With PBEsol+DMFT, we obtain for a thin film exposing the (100) face of BaMnCoP2 (≈8 Å thick, Mn → Ni substitution at the outermost Mn sites) a computed band gap of 0.0 eV. With PBE0, we obtain for ordered Ca3Sn0.5Si0.25Ge0.25O (Pmm2) a computed band gap of 1.1 eV. With LDA, we obtain for a 2D sheet of ordered In0.25Ga0.75Te0.5Se0.5 (Cm) (number of layers: 2) a computed band gap of 0.5 eV. With MS-B86bl, we obtain for InGa2N2As (Imm2) a computed band gap of 0.0 eV. With r2SCAN+rVV10, we obtain for a (100) slab of CoAu2Zn5 (I4/mmm) (9.8 Å thick film) a computed band gap of 0.0 eV. Calculations on a (100) slab of LaPdGa2Si (Imm2) (8.4 Å thick film) with r²SCAN yield a computed band gap of 0.0 eV. Calculations on a (001) film of AgSnMnTe3 (about 9 Å thick (on the ordered crystal's own axes), with Se for the outermost Te) with r²SCAN yield a computed band gap of 0.0 eV. Calculations on Ba4Sr3Ca2 (C2/m) with optB88-vdW yield a computed band gap of 0.0 eV. Calculations on Mg2ZnCoF8 (P-1) with GGA-PBEsol yield a computed band gap of 0.5 eV. With sX-LDA, we obtain for a (11-20) slab of LiAuH2 (R-3m) (11.0 Å thick film) a computed band gap of 1.9 eV. Calculations on the (010) surface of Ti2V2C3 (C2/m) (4.5 Å film) with HISS yield a computed band gap of 0.0 eV. With HSE, we obtain for CdGaBiTe (Cm) a computed band gap of 0.0 eV. Calculations on a (110) slab of BaSrSi (F-43m) (10.9 Å thick film) with HSE yield a computed band gap of 0.4 eV. As measured, Cd0.25Zn0.75S (alloy, P63mc) has a band gap of 3.2 eV (film, optical absorption). Calculations on CdZn3S4 (Cm) with HSE yield a computed band gap of 2.9 eV. As measured, bulk Ni2Si (Pnma) has a band gap of 0 eV (metallic, no gap). Calculations on a (010) slab of Ni2Si (Pmmn) (3.8 Å thick film) with r2SCAN+rVV10 yield a computed band gap of 0.0 eV. With GGA-PBEsol, we obtain for a thin film exposing the (101) face of Ru2PtAl3 (~11 Å slab cut parallel to {310} of the cubic parent structure, with Cu occupying the outermost Al sites) a computed band gap of 0.0 eV. With N12, we obtain for a thin film exposing the (101) face of Lu2BiO2 (~7 Å thick, indexed on the ordered crystal's axes, outermost Lu replaced by La) a computed band gap of 0.0 eV. Calculations on a 2D sheet of PbMnBr4 (P2/m) (number of layers: 2) with HSE06+D3 yield a computed band gap of 3.9 eV. With HISS, we obtain for a (10-10) slab of BaTlSb (P63mc) (8.4 Å thick film) a computed band gap of 0.6 eV. With PBEsol+DMFT, we obtain for a (110) slab of Mn4Co3Ni (P4/mmm) (4.0 Å thick film) a computed band gap of 0.0 eV. With HSE, we obtain for a (001) slab of Pb2RuBiO6 (P21/c) (4.2 Å thick film) (remark: not the ground state) a computed band gap of 0.8 eV. Calculations on a (010) slab of Sc3AsTe3 (P21/m) (3.9 Å thick film) with HSE yield a computed band gap of 1.6 eV. Calculations on the (100) surface of YPt5Al2 (I4/mmm) (4.1 Å film) with GGA-PBEsol yield a computed band gap of 0.0 eV. Calculations on ordered Ba0.75Ca0.25O (Pm-3m) with HSE yield a computed band gap of 3.4 eV. With HISS, we obtain for a (110) slab of W8Cr (I4/mmm) (13.2 Å thick film) a computed band gap of 0.0 eV. Calculations on a (100) slab of ordered In0.5Ga0.25Al0.25Te (C2) (10.5 Å thick film) with HISS (remark: doubtful: the cells may differ in a second way, such as a distortion that only some of them made, so their differences needn't come from the stated change) yield a computed band gap of 0.7 eV. With HISS, we obtain for TaPt2 (Pnma) a computed band gap of 0.0 eV. With HSE, we obtain for CoCl3 (R-3) a computed band gap of 3.4 eV. Calculations on ZrPdIn2 (P4/mmm) with r²SCAN yield a computed band gap of 0.0 eV. Calculations on a (10-11) slab of Mg3Zr2 (R-3m) (11.0 Å thick film) with HSE yield a computed band gap of 0.0 eV. Calculations on the (110) surface of Ta2Se3 (P21/m) (5.9 Å film) with GGA-PBEsol yield a computed band gap of 0.0 eV. With rev-vdW-DF2, we obtain for the (001) surface of TiPdAu2 (Pmmn) (9.9 Å film) a computed band gap of 0.0 eV.